Simulation summary

Within DFT-PBEsol, trigonal In₃Au₃Ni₃Co [P3m1] is found to have a volume of 16.2 Å³ per atom.
Within DFT-PBEsol, stannite Cu2CdSnSe4 [I-42m] (-1% uniaxial strain along [100]) is found to have a volume of 24.0 Å³ per atom. In the lab, unstrained Cu2CdSnSe4 (I-42m) shows a volume of 24.26 Å³/atom (diffraction).
Within N12, orthorhombic RhV [Pmma] (on the lattice of TaRh) is found to have a density of states within about 0.4 eV of the Fermi level of 1.445 states/eV per atom.
monoclinic InPTe [C2/m] was studied in optB88-vdW, where its volume equals 30.3 Å³ per atom.
monoclinic C₆H₈N₂O₂ [P2₁/c] was studied in r²SCAN+D3(BJ), where its lattice constant a equals 3.966 Å, its lattice constant b equals 8.880 Å, its lattice constant c equals 8.805 Å, its density equals 1.533 g/cm³, its mean distance to the nearest neighbour equals 1.162 Å and its β of the conventional cell equals 101.8 °. In experiments on it, a = 3.997, b = 8.918, c = 8.925 Å (single crystal, 173 K, single-crystal X-ray diffraction, on the paper's own axes).
orthorhombic Hg₂Mg₂CsAs₃ [Pmmm] was studied in DFT-PBEsol, where its energy of formation equals -0.38 eV per atom.
Within DD-RSH-CAM, rhombohedral HgPtF₆ [R-3] (+1.6% uniaxial strain along [0001]) is found to have a calculated band gap of 6.09 eV.
MnAgCu2 [R-3m] (at 10 GPa) was studied in PBEsol+DMFT, where its largest lasting moment of a d shell in the paramagnet equals 3.576 μB and its largest instantaneous moment of a d shell equals 3.694 μB.